First-principles data

1. monoclinic KSbSe2 in P2/c, -1.5% equibiaxial strain in (100): DFT (PBE) (remark: without LO-TO splitting) top zone-centre optical mode 212 1/cm
2. Si2GeSn in P-4m2, +2.4% biaxial strain in the (001) plane: DFT (PBE) (remark: without LO-TO splitting) top zone-centre optical mode 353 1/cm
3. rhombohedral Al3InO6 in R-3: DFT (PBEsol) (remark: without LO-TO splitting) top zone-centre optical mode 684 1/cm
4. tetragonal Al6CuPt2 in I4/mmm, -0.75% equibiaxial strain in (001): DFT (PBE) (remark: without LO-TO splitting) top zone-centre optical mode 309 1/cm
5. tetragonal Al2CuNi in P4/mmm, +1% equibiaxial strain in (100): DFT (PBEsol) (remark: without LO-TO splitting) top zone-centre optical mode 347 1/cm
6. tetragonal Al2CuAg in P4/mmm: MACE-MPA-0 (machine-learned potential) (remark: without LO-TO splitting) top zone-centre optical mode 230 1/cm
7. orthorhombic Mo3WS8 in Pmm2: MACE-MPA-0+D3(BJ) (machine-learned potential) (remark: without LO-TO splitting) top zone-centre optical mode 484 1/cm
8. rhombohedral KSe3Cl in R3m: DFT (PBEsol) (remark: without LO-TO splitting) top zone-centre optical mode 294 1/cm
9. trigonal NbTa2CN2 in P3m1: SevenNet-l3i5 (machine-learned potential) (remark: without LO-TO splitting) top zone-centre optical mode 656 1/cm
10. trigonal Cd2SeTe in P3m1, -3% equibiaxial strain in (0001): DFT (PBE) (remark: without LO-TO splitting) top zone-centre optical mode 170 1/cm
11. B1 silver chloride: DFT (PBEsol) (remark: without LO-TO splitting) top zone-centre optical mode 118 1/cm; vs expt.: highest zone-centre phonon 119 cm⁻¹ (25 K, far-infrared reflection)
12. orthorhombic V2Ti3MoN6 in Pmm2: GFN1-xTB (tight binding) (remark: doubtful: it relaxed to a cell whose proportions differ from the given one's by over 8%; without LO-TO splitting) top zone-centre optical mode 524 1/cm
13. tetragonal PtPdCo in I4mm: EAM (force field) (remark: without LO-TO splitting) top zone-centre optical mode 243 1/cm
14. orthorhombic hafnium silicate (HfSiO4) in Cmmm: optB88-vdW (remark: without LO-TO splitting) top zone-centre optical mode 839 1/cm; vs expt.: HfSiO4 (I41/amd): highest zone-centre phonon 1018 cm⁻¹ (Raman spectroscopy)
15. YSc2GaN4 in I-4m2: PET-OMAD-S (machine-learned potential) (remark: without LO-TO splitting) top zone-centre optical mode 595 1/cm
16. rhombohedral Al3ScZn2O8 in R-3m: SevenNet-0 (machine-learned potential) (remark: without LO-TO splitting) top zone-centre optical mode 691 1/cm
17. gallium(II) sulfide (GaS), sheet: PET-OMAD-S (machine-learned potential) (remark: without LO-TO splitting) top zone-centre optical mode 354 1/cm
18. CsCl-type rubidium iodide, -2% equibiaxial strain in (001): DFT (PBEsol) (remark: without LO-TO splitting) top zone-centre optical mode 70 1/cm; vs expt.: RbI (Fm-3m): highest zone-centre phonon 76 cm⁻¹ (film, far-infrared transmission)
19. orthorhombic Sn8AgPd in C222: PET-OMat-S (machine-learned potential) (remark: without LO-TO splitting) top zone-centre optical mode 145 1/cm
20. rhombohedral ZrTaSi2 in R-3m, -1% equibiaxial strain in (0001): DFT (PBEsol) (remark: without LO-TO splitting) top zone-centre optical mode 380 1/cm
21. hexagonal Pt3N in P6322: DFT (PBEsol) (remark: without LO-TO splitting) top zone-centre optical mode 377 1/cm
22. cuprite cuprous oxide, uniaxial [001] strain of -0.75%: DFT (PBE) (remark: without LO-TO splitting) top zone-centre optical mode 620 1/cm; vs expt.: unstrained Cu2O (cuprite, Pn-3m): highest zone-centre phonon 605 cm⁻¹ (single crystal, infrared reflectance with Kramers-Kronig transformation)
23. monoclinic Hg5CdTe6 in C2: PET-OMat-S (machine-learned potential) (remark: without LO-TO splitting) top zone-centre optical mode 172 1/cm
24. La2TiBiO6 in R3: MACE-MPA-0+D3(BJ) (machine-learned potential) (remark: without LO-TO splitting) top zone-centre optical mode 633 1/cm
25. monoclinic Bi3Li2NaS6 in C2/m, +1.5% equibiaxial strain in (010): r2SCAN meta-GGA (remark: without LO-TO splitting) top zone-centre optical mode 259 1/cm
26. tetragonal CuRuWTi in P4mm: PET-OMat-S (machine-learned potential) (remark: without LO-TO splitting) top zone-centre optical mode 277 1/cm
27. cubic Ca3AsSb in Pm-3m, +2.4% [110] uniaxial strain, lateral dimensions fixed: PET-OMat-S (machine-learned potential) (remark: without LO-TO splitting) top zone-centre optical mode 303 1/cm
28. hexagonal AlNb in P-6m2: PET-OMat-S (machine-learned potential) (remark: without LO-TO splitting) top zone-centre optical mode 365 1/cm
29. tetragonal PbTi2Sr3O9 in P4/mmm: MACE-MPA-0 (machine-learned potential) (remark: without LO-TO splitting) top zone-centre optical mode 781 1/cm
30. zinc oxide (ZnO), uniaxial [0001] strain of +2%: DFT (PBE) (remark: without LO-TO splitting) top zone-centre optical mode 506 1/cm; vs expt.: ZnO (P63mc): highest zone-centre phonon 552 cm⁻¹ (the silent B1 mode, at 10 K, by inelastic neutron scattering, on a single crystal)
31. cubic RhMn3N in Pm-3m, at 6 GPa: r2SCAN meta-GGA (remark: without LO-TO splitting) top zone-centre optical mode 611 1/cm
32. orthorhombic SnGeO4 in Cmmm, +3% equibiaxial strain in (001): rev-vdW-DF2 (remark: without LO-TO splitting) top zone-centre optical mode 686 1/cm